Calculated properties

When Mn2PCl (R-3m) is calculated with DFT (PBEsol) (remark: not the ground state), the magnetization M is 1.43 μ_B/atom.
When a sheet of TaNbSe2S2I4 (uniaxial strain εyy = +3%, y in-plane and ⊥ shortest lattice vector) is calculated with DFT (PBEsol), the a-axis lattice constant is 7.244 Å, the b is 11.74 Å, the mean NN distance is 2.543 Å, the thickness between the outermost atoms is 4.359 Å, the shortest center-to-vertex distance in the Nb coordination polyhedron is 2.476 Å and the distance from niobium to the furthest atom in its first coordination sphere is 2.977 Å.
We ran DFT (r2SCAN) on MgZn3O4 (P3m1) (-1% biaxial strain in the (0001) plane) and found that its mean atomic volume is 11.7 Å³ per atom.
We ran DFT (PBEsol) on gamma-stannous fluoride (P41212) (+2% biaxial strain parallel to (001)) and found that its static εr is 17.3.
We ran DFT (PBEsol) on ThPt2Ge2 (P4/nmm) and found that its mean atomic volume is 18.7 Å³ per atom.
When Ta3NbO10 (Amm2) (uniaxially strained by +1.5% along [100]) is calculated with DFT (PBEsol), the mean atomic volume is 17.4 Å³ per atom.
When 14H-silicon carbide (uniaxially strained by +0.8% along [1-100]) is calculated with EDIP (force field), the mean atomic volume is 10.4 Å³ per atom. In the lab, unstrained SiC (P3m1) shows a volume of 10.35 Å³/atom (diffraction).
When Hf2ZrTiO8 (I-4) (+2.4% biaxial strain parallel to (100), zero out-of-plane strain) is calculated with CHGNet 0.3.0+D3(BJ) (machine-learned potential), the ΔE vs. the undeformed cell is 12.77 meV atom⁻¹ and the average in-plane stress (tensile positive) is 7.301 GPa.
When CrW (Cmmm) is calculated with PET-OMat-S (machine-learned potential), the mean atomic volume is 14.1 Å³ per atom.
When MgCoAu (Amm2) (under an applied pressure of 2.5 GPa) is calculated with DFT (PBEsol), the magnetization M is 0.48 μ_B/atom.
When HfTaNbSi6 (P2) is calculated with MACE-MPA-0 (machine-learned potential), the G_VRH is 122.9 GPa, the Hill-averaged Young's modulus is 309.0 GPa, the Poisson's ratio (Voigt–Reuss–Hill average) is 0.257, the longitudinal sound velocity vl (polycrystalline) is 7.028 km s⁻¹, the aggregate shear-wave velocity VS is 4.020 km s⁻¹ and the ΘD (elastic) is 538.5 K.
We ran PBE+U on Sr5Cr2SbO10 (I4/mmm) and found that its maximum local spin moment is 2.570 μB.
When Mn2PtNi5 (Pmmm) is calculated with DFT (r2SCAN), the magnetization M is 1.36 μ_B/atom.
We ran PET-OMat-S (machine-learned potential) on KYSTe (R3m) and found that its enthalpy of formation is -1.63 eV atom⁻¹.
We ran SevenNet-l3i5 (machine-learned potential) on KIn2Cl3 (Immm) and found that its enthalpy of formation is -1.23 eV atom⁻¹.
When manganese tantalate (MnTa2O6) (P42/mnm) is calculated with PBE+U, the magnetization M is 0.56 μ_B/atom.
We ran DFT (PBE) on PbMgCdSn2S5 (Fmm2) (ordered, space group I4mm, 0% unlike pairs) (remark: doubtful: the gap is so narrow that the bands may be crossed or inverted) and found that its theoretical band gap Eg is 0.11 eV.
We ran DFT (r2SCAN) on Ga2AlSb3 (P3m1) and found that its bulk modulus K is 53 GPa.
When ScTiN2 (P4mm) is calculated with DFT (PBEsol), the enthalpy of formation is -2.00 eV atom⁻¹.
When Hf4TiN5 (C2/m) (+4.5% shear deformation between [010] and [001]) is calculated with DFT (PBEsol), the mean NN distance is 2.170 Å, the shortest center-to-vertex distance in the Hf coordination polyhedron is 2.172 Å and the distance from hafnium to the furthest atom in its first coordination sphere is 2.283 Å.
We ran DFT (r2SCAN) on Fe7Co6Ni (P2/m) (-1% biaxial strain parallel to (001)) and found that its DOS near EF (about ±0.4 eV) is 0.531 states/eV per atom, its spin polarization P close to the Fermi level is -50.92 % and its maximum local spin moment is 3.088 μB.
When Pb5SSe4 (R3m) is calculated with DFT (PBEsol), the mean atomic volume is 35.7 Å³ per atom.
When zinc-blende ZnSe (F-43m) is calculated with PBE+D3, the theoretical band gap Eg is 1.24 eV. When it is measured, the band gap is 2.7 eV (bulk).
When Pb2SeTe (P4/mmm) (uniaxially strained by +1.5% along [110], zero transverse strain) is calculated with GFN1-xTB (tight binding) (remark: without LO-TO splitting), the highest-frequency Γ mode without LO–TO splitting is 92 1/cm.
When In3GaN4 (Cc) is calculated with GFN1-xTB (tight binding), the mean atomic volume is 16.1 Å³ per atom.
When LiAg7 (Fm-3m) is calculated with DFT (PBEsol), the mean atomic volume is 16.4 Å³ per atom.
When WMoSe4 (P-6m2) is calculated with PET-OMat-S+D3(BJ) (machine-learned potential), the mean atomic volume is 19.9 Å³ per atom.
We ran DFT (r2SCAN) on hexagonal diamond tin (P63/mmc) and found that its G_VRH is 25.51 GPa, its Hill-averaged Young's modulus is 64.06 GPa, its single-crystal elastic constant C11 is 80.89 GPa, its single-crystal elastic constant C12 is 28.63 GPa, its single-crystal elastic constant C13 is 19.89 GPa and its single-crystal elastic constant C33 is 94.72 GPa. When Sn (I41/amd) is measured, the shear modulus is 18.4 GPa (cast). When Sn (body-centred tetragonal, I41/amd) is measured, the Young's modulus is 55 GPa.
We ran r2SCAN+rVV10 on CoZnTe2 (R3m) and found that its DOS near EF (about ±0.2 eV) is 0.463 states/eV per atom, its average electron speed at the Fermi level is 3.269 10⁵ m/s, its spin polarization P close to the Fermi level is -30.46 % and its maximum local spin moment is 2.002 μB.
We ran DFT (PBEsol) on HfTiO4 (Pc) (-0.5% biaxial strain in the (010) plane) (remark: doubtful) and found that its hole eff. mass (directional harmonic avg.) is 1.259 m0.
We ran r2SCAN+D3(BJ) on copper(II) chloride (CuCl2) (Fm-3m) (remark: doubtful: it includes the strain energy of another functional's geometry) and found that its enthalpy of formation is -0.21 eV atom⁻¹. In experiments on CuCl2 (C2/m), the formation enthalpy is -52.3 kcal/mol (298 K).
We ran r2SCAN+rVV10 on MgSnS2 (P4/nmm) and found that its hole eff. mass (directional harmonic avg.) is 1.166 m0.